Q: What does PBE give for Nb at the Zr position (NbZr) (site 2 of 2) in ordered Zr0.5Ti0.5Si in Pmc2_1 (Nb doping level: 12.5%)?
A: The density of states within about 0.4 eV of the Fermi level is 0.391 states/eV per atom.

Task: estimate the PBE result for the (100) surface of GeSc2Se2Te2 in Imm2 (8.4 Å film).
Answer: ionization potential 4.60 eV

Task: estimate the r²SCAN result for chalcopyrite CuGaSe2.
Answer: lattice constant a 5.611 Å, lattice constant c 11.10 Å, density 5.537 g/cm³, mean distance to the nearest neighbour 2.415 Å and shortest distance between two atoms 2.409 Å
Measurements on CuGaSe2 (I-42d) find a = 5.618 Å and a density of 5.56 g/cm³ (chalcopyrite).

Q: What does r²SCAN give for Ga2Al2Sb3As in P3m1 (remark: doubtful: it includes the strain energy of another functional's geometry)?
A: The energy of mixing from GaAlSb2 and GaAlAs2 in the P3m1 structure is 20.19 meV/atom.